Task: estimate the r²SCAN result for ordered Hf0.5Ti0.5Se2 in R-3m (at p = 6 GPa).
Answer: average DOS within approximately ±0.2 eV of the Fermi level 0.478 states/eV per atom

Q: What does PBE+D3 give for InHgO in Cmme?
A: The volume per atom is 21.7 Å³/atom.

Task: estimate the GGA-PBE result for GaI3O9 in P63.
Answer: cell length a 9.216 Å, c 5.469 Å, mass density 4.908 g/cm3, average nearest-neighbour interatomic distance 1.850 Å, d_min(Ga–first shell) 2.006 Å and distance from Ga to its farthest first-shell neighbor 2.016 Å
In experiments on it, a = 9.092, c = 5.286 Å (290 K, X-ray structure refinement).

Q: What does r2SCAN+rVV10 give for hexagonal graphite (C)?
A: The volume per atom is 8.7 Å³/atom.
Experiment gives C (P63/mmc) a volume of 8.82 Å³/atom (diffraction).

Q: What does GGA-PBEsol give for ordered Sn0.5Si0.5O2 in Cc (remark: doubtful)?
A: The orientationally averaged effective hole mass (harmonic average) is 9.181 m₀.

Q: What does r2SCAN+rVV10 give for Ti2ZrWSi4 in Pm?
A: The average DOS within approximately ±0.2 eV of the Fermi level is 0.493 states/eV per atom.

Q: What does DFT-LDA give for ordered Mg0.5Zn0.5O in P-4m2 (at p = 15 GPa)?
A: The volume per atom is 10.0 Å³/atom.

Task: estimate the GGA-PBEsol result for ordered Mg0.25Cd0.5Zn0.25O in R3m.
Answer: cell length a 3.371 Å, c 34.02 Å, mass density 5.633 g/cm3 and average nearest-neighbour interatomic distance 2.021 Å

Q: What does GGA-PBE give for ordered Mg0.25Cd0.25Zn0.5O in Pm?
A: The electron effective mass is 0.16 m₀.

Task: estimate the PET-OMat-S (machine-learned potential) result for MnCoTi2O6 in R3.
Answer: volume per atom 10.8 Å³/atom

Q: What does PW91 give for Ba2LaTaO6 in R-3 (+4.5% (0001) biaxial strain)?
A: The electron effective mass is 0.73 m₀.

Task: estimate the GGA-PBEsol result for half-Heusler TiPtGe ((001)-plane biaxial strain: +1.6%, cell clamped out of plane).
Answer: average nearest-neighbour interatomic distance 2.590 Å, d_min(Pt–first shell) 2.590 Å and distance from Pt to its farthest first-shell neighbor 2.590 Å

Task: estimate the GGA-PBEsol result for Zr4CAs4 in I4/mmm (-3.6% (001) biaxial strain) (remark: without LO-TO splitting).
Answer: highest Γ-point phonon frequency 478 cm⁻¹

Task: estimate the GGA-PBEsol result for NaCl-type HgSe.
Answer: volume per atom 22.9 Å³/atom
Experiment gives HgSe (F-43m) a volume of 27.98 Å³/atom (diffraction).

Task: estimate the GGA-PBEsol result for cubic BaTiO3 (-0.5% strain applied along the [110] axis).
Answer: E(ε) − E(0) 0.316 meV per atom and stress along the uniaxial loading direction (positive for tension) -1.511 GPa

Q: What does HSE06@PBE give for w-BN in P63mc (-0.8% biaxial strain in the (10-10) plane)?
A: The calculated bandgap is 6.53 eV.
Experiment gives unstrained BN (phase not stated) a band gap of 6.4 eV (300 K, indirect).